First-principles data

| compound | symmetry | system | functional | remark | result | experiment |
|---|---|---|---|---|---|---|
| CuBC4N4 | P-43m | - | DFT-HSE06 | - | average volume per atom 16.1 Å³/atom | - |
| Mo₃NbSe₈ | #187 | - | HSE06+D3(BJ) | - | E_f -0.80 eV per atom | - |
| GaCl₂Br | #12 | at p = 1.5 GPa | rVV10 | without LO-TO splitting | highest optical phonon frequency at Γ 411 cm-1 | - |
| ordered MoS₀.₅SeTe₀.₅ | #6 | - | HSE06+D3 | - | shortest bond length from Se to its first coordination sphere 2.505 angstrom; largest Se–ligand distance in the first coordination shell 2.519 angstrom | - |
| Ce2O2Se | P-3m1 | - | DFT-HSE06 | - | magnetic moment 0.40 Bohr magnetons per atom | - |
| Nb₂Zr₂CB₃ | #65 | - | HSEsol | - | theoretical electronic band gap 0.00 eV | - |
| CuAu₂FrTe₂ | #12 | - | DFT-PBEsol | - | lowest Γ-point phonon frequency excluding acoustic modes (imaginary reported as negative) -36.77 cm-1 | - |
| TiNbC₂ | #59 | cell parameters taken from ZrTiC₂ | DFT-r2SCAN | - | mean nearest-neighbour distance 2.249 angstrom; ⟨d_NN⟩ (Nb site, 6-fold coordination) 2.277 angstrom | - |
| VTi₂CN₂ | #8 | - | DFT-r2SCAN | doubtful | E_f -1.09 eV per atom | - |
| ordered CaHf₀.₅Zr₀.₅O₃ | #12 | - | MACE-MPA-0 (machine-learned potential) | - | E_f -3.42 eV per atom | - |
| ordered TlGaSe₁.₅Te₀.₅ | #160 | biaxial ε_∥ = +0.8%, (0001) plane | rVV10 | - | lowest Γ-point phonon frequency excluding acoustic modes (imaginary reported as negative) 17.34 cm-1 | - |
| zinc-blende GaN | F-43m | - | PET-OMat-S (machine-learned potential) | without LO-TO splitting | highest optical phonon frequency at Γ 513 cm-1 | highest zone-centre phonon 552 cm⁻¹ |